Task: estimate the DFT-LDA result for WMoSeSTe₂ (P3m1, no. 156) (uniaxially strained by -0.8% along [112̄0]) (remark: doubtful).
Answer: average electron effective mass 0.54 m_0

Q: What does r²SCAN+D3(BJ) give for Al₂AsSb (P3m1, no. 156)?
A: The m_h* (harmonic average over directions) is 0.287 m_0.

Task: estimate the PW91 result for a sheet of ZrSnSe4 (+2% biaxial strain in its plane).
Answer: N(E) within ~0.2 eV of E_F 0.259 states/eV per atom, strain energy 7.026 meV/atom and mean in-plane 2D stress (positive = tensile) 1.242 N/m

In the lab, IrTe2 (C2) shows a volume of 23.77 Å³/atom (100 K, diffraction).
Task: estimate the r²SCAN+rVV10 result for IrTe2 (P-3m1).
Answer: cell volume per atom 24.4 Å3/atom

Q: What does revPBE give for Mg₂Pb₄S₅Se (P3m1, no. 156) (constrained to the Mg₂Hg₄S₅Se lattice)?
A: The computed band gap is 0.81 eV.

Q: What does DFT (PBE) give for TiCr2Ge6 (C222)?
A: The N(E) within ~0.2 eV of E_F is 0.380 states/eV per atom, the spin polarization near the Fermi level is -11.03 % and the maximum site-projected spin moment is 1.072 μ_B.

Q: What does DFT (PBE) give for CaSnO₂S (P4/mmm, no. 123)?
A: The formation energy is -1.53 eV atom⁻¹.

Task: estimate the MACE-MPA-0 (machine-learned potential) result for NbSi₄C₅ (Imm2, no. 44).
Answer: formation energy -0.08 eV atom⁻¹